Calculated properties

1. PbSi5Ge4C2 (Cm), +0.5% biaxial strain in the (001) plane: PBEsol volume per atom 19 Å^3/atom
2. CdZnO2 (P3m1, trigonal): PBEsol volume per atom 14 Å^3/atom
3. Mg2ZnCdO4 (P-4m2): PET-OMat-S (machine-learned potential) volume per atom 13 Å^3/atom
4. altaite (PbTe): LDA volume per atom 32 Å^3/atom [experimental value: volume 33.73 Å³/atom (diffraction)]
5. R8 Ge (R-3, rhombohedral), +2.4% biaxial strain in the (0001) plane: PBE volume per atom 22 Å^3/atom [experimental value: unstrained Ge (Fd-3m): volume 22.64 Å³/atom (298 K, diffraction)]
6. HfSiO4 (P2, monoclinic): PBE volume per atom 19 Å^3/atom [experimental value: HfSiO4 (I41/amd): volume 10.73 Å³/atom (diffraction)]
7. PtPdSi2 (Pmc21, orthorhombic), +2.4% biaxial strain in the (010) plane: MACE-MPA-0 (machine-learned potential) volume per atom 15 Å^3/atom
8. TlBiSe2 (R-3m): vdW-DF-cx volume per atom 30 Å^3/atom
9. Pd2InSb (P4/mmm, tetragonal): PET-OMat-S (machine-learned potential) volume per atom 19 Å^3/atom
10. ZrPtSi2 (Pmn21, orthorhombic), +2.4% biaxial strain in the (010) plane: PET-OMat-S (machine-learned potential) volume per atom 16 Å^3/atom
11. marcasite-type NiAs2: PBE volume per atom 17 Å^3/atom [experimental value: volume 16.29 Å³/atom (diffraction)]
12. In10SbP3As6 (P1, triclinic): LDA volume per atom 27 Å^3/atom
13. rock-salt SrSe: revPBE volume per atom 32 Å^3/atom [experimental value: volume 30.23 Å³/atom (diffraction)]
14. Ag2NiGeO4 (Pmm2): PBEsol volume per atom 12 Å^3/atom
15. ZnSnPAs (P3m1, trigonal): MACE-MPA-0 (machine-learned potential) volume per atom 25 Å^3/atom
16. AsTe (Fm-3m), +2.4% uniaxial strain along [111]: PBEsol volume per atom 25 Å^3/atom